## cubic FeGaMnV [F-43m], uniaxially strained by +1.2% along [111]
rVV10 results
atomic volume: 12.2 Å³/atom

## tetragonal PdRuSi2 [P4mm]
DFT (r2SCAN) results
heat of formation: -0.45 eV atom⁻¹

## tetragonal Al5CoIr4 [P4/mmm], biaxial ε_∥ = -1.2%, (001) plane
DFT (r2SCAN) results
reflectivity R(λ = 589 nm): 46.41 %
RI at 589 nm: 2.925
k (589 nm): 2.535
RI at 193 nm: 2.297
k (193 nm): 1.367

## SnZrO3 [Amm2], +0.5% biaxial strain in the (010) plane
HSE06+BSE results
refractive index n at 589 nm with electron-hole interaction: 2.603

## monoclinic ordered TaRhAs0.75P0.25 [Pm]
DFT-PBEsol results
atomic volume: 14.8 Å³/atom

## BaCrO4 [I41/a], at 5 GPa
hybrid DFT (HSE06) results
atomic volume: 14.7 Å³/atom
experiment: BaCrO4 (Pnma) at ambient pressure: volume 15.38 Å³/atom (diffraction)

## monoclinic Ge5I6Se2 [C2/m]
DFT (LDA) results
calculated band gap: 1.00 eV

## NiAs-type AuSn, +2% biaxial strain parallel to (0001), zero out-of-plane strain
DFT (r2SCAN) results
calculated band gap: 0.00 eV
experiment: unstrained AuSn (B8_1, P63/mmc): band gap 0 eV (a metal, no gap)

## tetragonal ordered Mg1.5Hg0.5Ag [P4/mmm]
SevenNet-0 (machine-learned potential) results
isotropic shear modulus μ (Hill approximation): 11.24 GPa
Hill Young's modulus E_H: 31.51 GPa
stiffness matrix element C11: 60.25 GPa
stiffness matrix element C12: 53.35 GPa
stiffness matrix element C13: 49.19 GPa
stiffness matrix element C33: 59.88 GPa

## Sc3RhCo2Ge3 [Amm2]
vdW-DF-cx results
mean density of states in a window of roughly ±0.2 eV centred on E_F: 0.517 states/eV per atom

## trigonal CoCuFe3Pd [P3m1]
DFT (LDA) results
magnetic moment per atom: 1.57 μB/atom

## hexagonal Ge2Zr [P6222]
hybrid DFT (HSE06) results
mean density of states in a window of roughly ±0.2 eV centred on E_F: 0.334 states/eV per atom
isotropic shear modulus μ (Hill approximation): 97.35 GPa
Hill Young's modulus E_H: 231.6 GPa
stiffness matrix element C11: 259.4 GPa
stiffness matrix element C12: 48.40 GPa
stiffness matrix element C13: 43.18 GPa